We ran HSE06 hybrid DFT on orthorhombic CsCuCd$_2$Te$_3$ (space group Ama2) and found that its calculated minimum vertical gap between the valence and conduction bands is 0.95 eV and its bandgap calculated with spin–orbit coupling (SOC) is 0.88 eV.
When SrAl2S4 (space group I422) is calculated with r2SCAN meta-GGA, the calculated minimum vertical gap between the valence and conduction bands is 4.43 eV.
We ran HSE06 hybrid DFT on orthorhombic calcium silicon nitride (space group Pca2$_1$) and found that its calculated minimum vertical gap between the valence and conduction bands is 5.18 eV. Experimentally, CaSiN2 (Pbca) has an optical gap of 4.5 eV (at an unstated temperature, by diffuse reflectance).
We ran HSE06 hybrid DFT on orthorhombic scandium oxychloride (space group Pmmn) and found that its calculated minimum vertical gap between the valence and conduction bands is 5.99 eV.